Computed values

LaYV2O8 (space group I-4), -1% biaxial strain in the (100) plane / HISS / calculated energy band gap: 5.10 eV
digallium pentatelluride (space group I4/m), +2.4% [001] uniaxial strain / HSE06 hybrid DFT / calculated energy band gap: 1.61 eV; vs expt.: Ga2Te5 (I4/m): smallest direct gap 1.36 eV (film, optical absorption corrected for scattering)
barium carbonate (space group R3m), (0001) plane strained biaxially by +1% / GGA-PBEsol / calculated energy band gap: 4.57 eV
lithium calcium titanium oxide (Li2CaTiO4) (space group I-42m) / PBEsol+DMFT / calculated energy band gap: 5.80 eV
Al7P2As5 (space group R3m) / r2SCAN meta-GGA / calculated energy band gap: 1.74 eV
TiVNi intermetallic (space group I4mm), at the lattice parameters of TiNbNi / HSE06 hybrid DFT / calculated energy band gap: 0.00 eV
potassium gallium telluride (KGaTe2) (space group I-42d) / HSE06 hybrid DFT / calculated energy band gap: 2.18 eV
Y2GaAg (space group Fm-3m) / WC / calculated energy band gap: 0.00 eV